DFT results

Task: estimate the DFT (r2SCAN) result for PtCoMnMg (space group No. 131) (remark: doubtful).
Answer: total energy with respect to the F-43m-ordered phase 21.33 meV atom⁻¹

Q: What does BEEF-vdW give for Au3Pt4Cr (space group No. 139)?
A: The magnetization M is 0.4 μ_B/atom.

Task: estimate the OFR2 result for Ag4Au4Ge (space group No. 139).
Answer: average volume per atom 17 A^3/atom

Q: What does AM05 give for ZnCo8Nb3 (space group No. 156)?
A: The near-Fermi-level density of states (DOS, window half-width ≈ 0.4 eV) is 1.255 states/eV per atom, the spin polarization near the Fermi level is -9.92 % and the maximum spin magnetic moment on a single atom is 0.703 μB.

Task: estimate the DFT (r2SCAN) result for TiMgNa2S4 (space group No. 121).
Answer: average volume per atom 21 A^3/atom

Task: estimate the hybrid DFT (HSE06) result for Bi2S3 (bismuth(III) sulfide) (space group No. 159) ((0001) biaxial strain, ε = -0.8%).
Answer: electron band mass 0.25 mₑ
Experiment gives Bi2S3 (Pnma) an electron mass of 0.76 m_e (polycrystal, 3.4e+19 carriers per cm³, 295 K).

Q: What does optB86b-vdW give for CB4Cl6O (space group No. 160)?
A: The hole effective mass m_h* harmonically averaged over directions is 4.704 mₑ.

Q: What does mTASK give for SiI3At (space group No. 31)?
A: The hole effective mass m_h* harmonically averaged over directions is 1.527 mₑ.